Computed values

Calculations on BeS3Te2Zn4 (R3m) with r²SCAN yield a volume of 22 Å³ per atom.
Calculations on F6RbTc (Fm-3m) with SevenNet-0 (machine-learned potential) yield a volume of 27 Å³ per atom.
Experimentally, unstrained Li2O (Fm-3m) has a volume of 8.18 Å³/atom (diffraction). With PET-OMAD-S (machine-learned potential), we obtain for anticotunnite Li2O (uniaxial [100] strain of +1.6%) a volume of 8 Å³ per atom.
Calculations on Al5Ta3 (Fmm2) with SCAN yield a volume of 16 Å³ per atom.
With GGA-PBEsol, we obtain for CdLa3O (Pm-3m) (uniaxial [110] strain of +1%) a volume of 25 Å³ per atom.
Calculations on SnN2 (Pa-3) with r2SCAN-L yield a volume of 11 Å³ per atom.
Calculations on F (P63/m) with PBEsol+D3(BJ) yield a volume of 17 Å³ per atom.
Calculations on AlAsPY (R3m) with r2SCAN+D3(BJ)-ATM yield a volume of 27 Å³ per atom.
With HSE, we obtain for Ge2Mn6Si (P-62m) (remark: doubtful) a volume of 16 Å³ per atom.
Calculations on Cd4MgSe2Te3 (R3m) with PET-OMat-S (machine-learned potential) yield a volume of 33 Å³ per atom.
Calculations on Mo3N4V (P-6m2) with r2SCAN+SOC yield a volume of 10 Å³ per atom.
Measurements on ILi (Fm-3m) find a volume of 27.00 Å³/atom (diffraction). With rSCAN, we obtain for zincblende ILi a volume of 33 Å³ per atom.
Calculations on MgTaPt6 (Cmmm) with LDA yield a volume of 15 Å³ per atom.
Calculations on TlSe-type InGaTe2 (I4/mcm) with GGA-PBEsol yield a volume of 29 Å³ per atom.
With r²SCAN, we obtain for GeO4Ti (Cmmm) (uniaxial [001] strain of -0.75%) a volume of 10 Å³ per atom.
With GGA-PBEsol, we obtain for AgS3Sb (Cmcm) a volume of 21 Å³ per atom.